Simulation summary

HSE run on intermetallic Y4Co4InGa [C2], treated as non-magnetic finished: mean atomic volume = 19.0 Å³/atom
r2SCANh+SOC run on antiperovskite Ba3SnO [Pm-3m], -3% biaxial strain in the (001) plane finished: mean atomic volume = 31.2 Å³/atom [experimental value: unstrained Ba3SnO (Pm-3m): volume = 32.34 Å³/atom (diffraction)]
HSE run on Pb6SSe4Te [P3m1], under biaxial strain of -1.2% in the (0001) plane finished: mean atomic volume = 29.3 Å³/atom
MACE-MPA-0 (machine-learned potential) run on T′-lanthanum cuprate [I4/mmm] finished: mean atomic volume = 14.7 Å³/atom [experimental value: La2CuO4 (Cmce): volume = 13.63 Å³/atom (diffraction)]